DFT results

Within SG4, BaAg$_2$Pd intermetallic (Cmcm) (-0.8% (100) biaxial strain) is found to have a volume of 23.6 Å³/atom. Within PET-MAD-S 1.6 (machine-learned potential), Cd$_2$Sn$_2$ZnSe$_5$ (cadmium tin zinc selenide) (R3m) is found to have a volume of 23.7 Å³/atom. Within r2SCAN+rVV10, 6R-TaSe2 (R3m) (+1% biaxial strain in the (0001) plane) is found to have a volume of 22.4 Å³/atom. Experiment gives unstrained TaSe2 (P63/mmc) a volume of 21.58 Å³/atom (diffraction). CdPb$_3$Se$_2$Te$_2$ (R3m) was studied in SCAN, where its volume equals 29.9 Å³/atom. Within GGA-PBEsol, ordered Mg$_{0.25}$Hg$_{0.75}$Se (Pc) is found to have a volume of 28.3 Å³/atom. RuPdSi$_4$ (ruthenium palladium silicide) (R$\bar{3}$m) was studied in GGA-PBEsol, where its volume equals 15.3 Å³/atom. Within SevenNet-l3i5 (machine-learned potential), aluminum arsenate (C222$_1$) is found to have a volume of 16.3 Å³/atom. As measured, AlAsO4 (P3121) has a volume of 13.63 Å³/atom (293 K, diffraction). Within GGA-PBEsol, BaZrN$_2$ (barium zirconium nitride) (I$\bar{4}$2d) is found to have a volume of 18.9 Å³/atom.